Computed values

Q: What does r2SCAN meta-GGA give for Tb₆InSi₂ (Immm) (remark: 4f moments left out)?
A: The total magnetic moment per atom is 0.04 μB/atom.

Task: estimate the r2SCAN meta-GGA result for NiZr₂Te₄ (C2/m).
Answer: E_form -0.82 eV per atom

Q: What does phonons alone in r²SCAN, at 300 K give for Ta5MoTe4 (Cmmm)?
A: The electron λ_mfp (300 K, r2SCAN) is 5.1 nm.

Q: What does r²SCAN+U give for FeGa(AsO₄)₂ (C2/m)?
A: The elastic shear modulus is 61 GPa and the elastic modulus is 153 GPa.

Task: estimate the DFT (PBEsol) result for the (031) surface of Ca5YGe3 (Imm2).
Answer: surface energy γ 0.61 J/m^2

Task: estimate the r2SCAN meta-GGA result for Nb11ReB12 (Pm).
Answer: E_form -0.80 eV per atom

Q: What does vdW-DF3-opt2 give for Ca₃Sb₂Br₆ (R3̄m)?
A: The total magnetic moment per atom is 0.00 μB/atom.

Experiment gives LiCdP (F-43m) a band gap of 1.3 eV (half-Heusler).
Task: estimate the HSE06 hybrid DFT result for half-Heusler LiCdP (F4̄3m).
Answer: calculated VBM–CBM gap 1.46 eV

Task: estimate the r2SCAN meta-GGA result for the Ca₁₂NiCu₁₁As₁₂(112̄4) surface (P6̄2m) (remark: on the NiCu5As6 side of (11−24), C next to Ca and Ni, H to Ni).
Answer: CH₄ dissociation barrier starting from the gas-phase molecule at the r2SCAN level 0.17 eV, CH₄ dissociation barrier relative to the adsorbed molecule at the r2SCAN level 0.35 eV and transition-state (TS) energy for CH₄ splitting at the r2SCAN level 0.17 eV

Q: What does r2SCAN meta-GGA give for CaMg₃Rh₇P₆ (R3̄m)?
A: The theoretical density is 6.81 g/cm^3, the formation energy with respect to competing phases is 54 meV/atom, the cohesive energy is 4.74 eV per atom and the D(EF) is 0.30 per eV per atom.

Q: What does r2SCAN meta-GGA give for Nd2AlN3 (C2/c)?
A: The cell volume per atom is 14.6 Å3/atom.

Task: estimate the r2SCAN meta-GGA result for CoNi₃Al₄ (Im3̄m).
Answer: largest site-resolved magnetic moment 1.21 μB, volume magnetization μ0M 0.19 T, unsigned degree of spin polarisation at EF 16 % and energy of the lowest non-ferromagnetic order relative to the ferromagnetic state 10 meV per magnetic atom

Task: estimate the r2SCAN meta-GGA result for the Th₃UC₄(201) surface (Cmmm) (remark: on (201), N next to Th, H to C).
Answer: r²SCAN co-adsorption energy of adjacent NH₃ fragments -1.60 eV

Q: What does r2SCAN meta-GGA give for LaRhSi₂ (Cmcm)?
A: The cell volume per atom is 19.3 Å3/atom.

Q: What does r2SCAN meta-GGA give for the (010) surface of SrPdIn2 (Cmcm)?
A: The surface energy γ is 0.66 J/m^2.

Q: What does r2SCAN meta-GGA give for BaScO2 (P4/nmm) (remark: the magnetic order is undecided)?
A: The total magnetic moment per atom is 0.21 μB/atom.

Q: What does r²SCAN+rVV10 give for the Pb₂Ta₂O₇(110) surface (Cmc2₁)?
A: The surface energy γ is 0.96 J/m^2.

Q: What does r2SCAN meta-GGA give for the Er₅Pd₂Cu₂(001) surface (I4/mmm)?
A: The surface energy γ is 0.86 J/m^2.

Task: estimate the r²SCAN+rVV10 result for RuTeS (Pca21).
Answer: E_form -0.50 eV per atom

Q: What does r2SCAN meta-GGA give for a neutral Si monovacancy in Gd₈Si₄O₁₉ (P1) (Si-rich)?
A: The formation energy E_f is 4.16 eV.

Task: estimate the DFT (PBEsol) result for Li₄CaW₃O₁₂ (P2/c).
Answer: B0 75 GPa

Q: What does r²SCAN+rVV10 give for Ca₃Cd₂O₅ (Immm)?
A: The elastic shear modulus is 68 GPa and the elastic modulus is 175 GPa.

Measurements on ZrS3 (P21/m) find a smallest direct gap of 2.57 eV (ZrSe3 type, single crystal, E perpendicular to b, optical absorption) and a band gap of 1.91 eV.
Q: What does HSE06 hybrid DFT give for ZrS₃ (P2₁/m)?
A: The calculated minimum direct band gap is 2.06 eV and the calculated band-gap energy (incl. SOC) is 1.92 eV.

Task: estimate the r2SCAN meta-GGA result for Hf₈O₁₅F₂ (C2/c).
Answer: E_form -3.79 eV per atom

Task: estimate the r2SCAN meta-GGA result for Sn4Os3O14 (Pnnm).
Answer: cell volume per atom 11.5 Å3/atom

Task: estimate the r²SCAN+rVV10 result for La12CoNi9Ir2Al12 (P31m) (remark: the magnetic order is undecided).
Answer: total magnetic moment per atom 0.00 μB/atom

Task: estimate the r²SCAN+rVV10 result for Cd₃BeTe₄ (P6₃mc).
Answer: theoretical density 5.71 g/cm^3, formation energy with respect to competing phases 22 meV/atom and cohesive energy 2.72 eV per atom

Task: estimate the DFT (PBEsol) result for HfTiCN (R3̄m).
Answer: total magnetic moment per atom 0.00 μB/atom

Q: What does r2SCAN meta-GGA give for KAg3Au2 (P6/mmm)?
A: The E_form is -0.14 eV per atom.

Task: estimate the r2SCAN meta-GGA result for Heusler Fe2TiSn (Fm-3m).
Answer: theoretical density 8.01 g/cm^3, formation energy with respect to competing phases 69 meV/atom, cohesive energy 4.43 eV per atom and D(EF) 0.55 per eV per atom

Task: estimate the HSE06 hybrid DFT result for Li₃VSe₄ (P4̄3m).
Answer: calculated VBM–CBM gap 2.45 eV

Q: What does r²SCAN+rVV10 give for SrVN₂ (P4/nmm)?
A: The total magnetic moment per atom is 0.00 μB/atom.